Calculations on monoclinic CuGaZrTe3 (P21/m) with r2SCAN+rVV10 yield a hydrostatic bulk modulus of 35.5 GPa.
Calculations on monoclinic SrCaNi (P21/m) with r2SCAN+rVV10 yield a hydrostatic bulk modulus of 10.2 GPa.
Calculations on monoclinic Au2P7 (C2/m) with r²SCAN yield a hydrostatic bulk modulus of 68.1 GPa.
Calculations on tetragonal ZrVCu2Ge4 (P4mm) with r²SCAN yield a hydrostatic bulk modulus of 132 GPa.
Calculations on monoclinic ScSnF5 (C2/c) with r²SCAN yield a hydrostatic bulk modulus of 13.6 GPa.
With r²SCAN, we obtain for brannerite-type CdV2O6 (C2/m) a hydrostatic bulk modulus of 70.1 GPa.
Calculations on monoclinic Sr2Cu2S3 (C2/m) with r²SCAN yield a hydrostatic bulk modulus of 62.0 GPa.
With r²SCAN, we obtain for monoclinic SmSnF7 (P21/c) a hydrostatic bulk modulus of 47.4 GPa.
With r2SCAN+U, we obtain for rhombohedral BiNiO3 (R3) a hydrostatic bulk modulus of 115 GPa.
With r2SCAN+rVV10, we obtain for monoclinic Ba2BiTaS6 (C2/m) a hydrostatic bulk modulus of 68.1 GPa.
Calculations on orthorhombic ZnCO3 (Pnma) with r²SCAN yield a hydrostatic bulk modulus of 127 GPa. As measured, ZnCO3 (R-3c) has a bulk modulus of 124 GPa (compression equation of state).
Calculations on tetragonal AgAlGeSe4 (I-4) with r2SCAN+rVV10 yield a hydrostatic bulk modulus of 37.0 GPa.
Calculations on tetragonal NH4GaF4 (I4/mcm) with r2SCAN+rVV10 yield a hydrostatic bulk modulus of 54.5 GPa.
With r²SCAN, we obtain for rhombohedral GaNb3(PO4)6 (R3) a hydrostatic bulk modulus of 68.3 GPa.
Calculations on cubic Fe6NiGaN2 (Fm-3m) with r²SCAN yield a hydrostatic bulk modulus of 183 GPa.
With r²SCAN, we obtain for monoclinic CaMgTi2O6 (C2/c) a hydrostatic bulk modulus of 67.1 GPa.